Computed values

rev-vdW-DF2 gives WTaTe₄ (P6̄m2) a density of states N(E) averaged over approximately E_F ± 0.2 eV of 0.554 states/eV per atom.
r2SCAN predicts that MoTiCN (R3m) has a volume per atom of 10.0 Å³/atom.
r2SCAN predicts that Pt₄GeHf (P6̄m2) has a density of 17.53 g/cm^3, a mean NN distance of 2.646 angstrom, a unit-cell parameter a of 4.511 angstrom, a unit cell dimension c of 5.545 angstrom and an average nearest-neighbor distance at the 3-coordinate Hf site of 2.605 angstrom.
non-SCC DFTB (tight binding) gives fluorite-type SiO2 (Fm-3m) an E − E(P6222) of 1592 meV/atom.
LAK predicts that InAl3N4 (Cm) (+1.5% uniaxial strain along [010]) (remark: doubtful) has a directionally averaged hole effective mass (harmonic mean) of 1.675 m0.
PBE gives In₇Fe₂Y₃ (R3̄m) a net magnetic moment μ of 0.40 μB/atom.
HSE06@PBE predicts that HgZnSSe (R3m) (+1% uniaxial deformation along [112̄0]) has a calculated direct band gap of 1.194 eV.
PBEsol predicts that Al₅In₂As₇ (I4̄m2) ((110) biaxial strain, ε = -1.5%) has a m_e* of 0.15 m0.
r2SCAN gives TiSnPb₂O₆ (P4/mmm) (remark: doubtful: it includes the strain energy of another functional's geometry) a formation energy of -2.07 eV atom⁻¹.
revPBE predicts that LuScO₃ (lutetium scandium oxide) (R3m) (+3% uniaxial deformation along [0001]) has a calculated direct band gap of 3.396 eV.
PBE gives Na2CO3 (C2/m) (+2% biaxial strain in the (010) plane) (remark: without LO-TO splitting) a maximum zone-center phonon frequency (no LO-TO splitting) of 1399 1/cm. When Na2CO3 (C2/m) is measured, the highest zone-centre phonon is 1425 cm⁻¹ (film, 80 K, infrared absorption).
GFN1-xTB (tight binding) predicts that Nb2S3Se (P3m1) has a wavenumber of the lowest-lying optical phonon at the Brillouin zone centre (negative if imaginary) of -47.48 1/cm.
PBEsol predicts that Fe₃Si (triiron silicide) (Pm3̄m) has a net magnetic moment μ of 1.51 μB/atom. When Fe3Si (Fm-3m) is measured, the saturation moment per atom is 1.2 μB (saturation magnetization).
r2SCAN+D3(BJ) gives MgTe (magnesium telluride) (Fm3̄m) (starting from the P3221 structure) (remark: doubtful: it includes the strain energy of another functional's geometry) a formation energy of -1.00 eV atom⁻¹. Measurements on MgTe (wurtzite (B4), P63mc) find a formation enthalpy of -208 kJ/mol (298 K).
PBE gives V₃HfO₈ (P2/m) a formation energy of -2.51 eV atom⁻¹.
PET-OMAD-S (machine-learned potential) predicts that ZnMg₂O₃ (P3̄m1) has a wavenumber of the lowest-lying optical phonon at the Brillouin zone centre (negative if imaginary) of 147.3 1/cm.
PBEsol gives a free-standing 2D crystal of Sb₂SeTe₂ (-0.5% uniaxial strain along the shortest lattice vector) (remark: doubtful) an electron affinity χ of 4.64 eV.
PBEsol predicts that VTi₃O₈ (C222) has a net magnetic moment μ of 0.08 μB/atom.
PBE gives AgMo (Cmmm) (+3% uniaxial deformation along [100], cell otherwise fixed) a density of states N(E) averaged over approximately E_F ± 0.2 eV of 0.722 states/eV per atom and an average Fermi velocity of 5.459 10⁵ m/s.
SCAN gives LuTaO₄ (lutetium orthotantalate) (P2₁) (remark: doubtful) a directionally averaged hole effective mass (harmonic mean) of 2.983 m0.
PET-OMAD-S (machine-learned potential) predicts that La2CrO6 (I-42m) (remark: without LO-TO splitting) has a maximum zone-center phonon frequency (no LO-TO splitting) of 914 1/cm. Experiment gives La2CrO6 (C2/c) a highest zone-centre phonon of 921 cm⁻¹ (powder, Raman).
optB88-vdW predicts that Zn₈PdV₃ (P4/mmm) (remark: not the ground state; doubtful) has a net magnetic moment μ of 0.04 μB/atom.
LDA gives V₃MoO₈ (C2/m) a density of states N(E) averaged over approximately E_F ± 0.4 eV of 0.671 states/eV per atom, a near-E_F spin polarization of 39.74 % and a maximum site-projected spin moment of 1.159 μ_B.
PBEsol predicts that Cu₅Mg₃S₇Se (P3m1) has a formation energy of -0.59 eV atom⁻¹.
PBEsol gives AlIn₅P₆ (Cm) a formation energy of -0.26 eV atom⁻¹.
PBEsol gives GaIn₂PAs₂ (P3m1) (+1% uniaxial deformation along [0001]) a wavenumber of the lowest-lying optical phonon at the Brillouin zone centre (negative if imaginary) of 45.83 1/cm.
PBE predicts that NiPt₂IrSi₄ (Pm) ((100) biaxial strain, ε = +1.5%) has a density of states N(E) averaged over approximately E_F ± 0.2 eV of 0.258 states/eV per atom.
MACE-MPA-0 (machine-learned potential) predicts that ZnSnTe₂ (R3̄m) (at 2 GPa) has a volume per atom of 26.9 Å³/atom.
GW (G0W0@PBE) predicts that SnSiO4 (Cmmm) (at 2 GPa) has a calculated direct band gap of 3.871 eV.
WC gives GeZrO₄ (Cmmm) (+1% uniaxial deformation along [010]) a volume per atom of 11.3 Å³/atom. In experiments on unstrained GeZrO4 (I41/a), the volume is 10.41 Å³/atom (diffraction).
PBEsol gives PbAgLiN₂ (P4̄m2) (remark: without LO-TO splitting) a maximum zone-center phonon frequency (no LO-TO splitting) of 458 1/cm.
PBEsol predicts that Ta₂ZrC₃ (C2/m) (C2/m-ordered) (remark: doubtful: it includes the strain energy of another functional's geometry) has a formation energy of -0.80 eV atom⁻¹.